DFT results

Formula, Space group, Case, Functional, Remark, Result, experiment
B1 N1, #42, "neutral N vacancy, supercell size: 24 atoms", hybrid DFT (HSE06), "doubtful: the moment doesn't fit the electron count, so bands are partly filled on this k-mesh", calculated largest Eg near the Fermi energy 3.025 eV; calculated HOMO-LUMO energy gap ΔEHL 0.000 eV; total magnetization of the cell 0.750 μ_B; maximum local spin moment 0.075 μ_B, undoped B1 N1 (phase not stated): band gap = 6.0 eV (indirect)
Al3 Ga1 N4, #26, -, DFT (r2SCAN), -, calculated largest Eg near the Fermi energy 4.166 eV; calculated HOMO-LUMO energy gap ΔEHL 4.166 eV, "Al0.75Ga0.25N (alloy, wurtzite, P63mc): band gap = 5.25 eV (film, 300 K, deep-UV photoluminescence)"